Ta8HgSe (tantalum mercury selenide) in P4/nmm, no spin / r2SCAN+rVV10 / atomic volume: 18.4 Å³/atom
Sc-Hf-W-Os compound Sc2HfWOs2 in P4/mmm / r2SCAN / atomic volume: 17.6 Å³/atom
GaTeCl in Pnnm / r2SCAN+rVV10 / atomic volume: 28.7 Å³/atom [measured: volume = 28.80 Å³/atom (diffraction)]
CaPtAs (calcium platinum arsenide) in I41md / r2SCAN / atomic volume: 21.2 Å³/atom
YGaI (yttrium gallium iodide) in P-3m1 / r2SCAN+rVV10 / atomic volume: 28.6 Å³/atom
Na2CuBr4 (sodium copper bromide) in C2/m / r2SCAN / atomic volume: 28.2 Å³/atom
Na-Sm-Au compound NaSmAu4 in F-43m / r2SCAN / atomic volume: 20.5 Å³/atom
Ge3Sb4O12 in R3 / PBE / atomic volume: 29.7 Å³/atom
NaMoSi2O6 in C2/c / HSE06 / atomic volume: 11.2 Å³/atom
LiYb2ZnSnSb in P3m1, no spin / r2SCAN / atomic volume: 23.2 Å³/atom
U4W2Co9B4 (uranium tungsten cobalt boride) in P6/mmm / r2SCAN / atomic volume: 12.3 Å³/atom
CsMnSbSe4 in I-4 / r2SCAN / atomic volume: 35.4 Å³/atom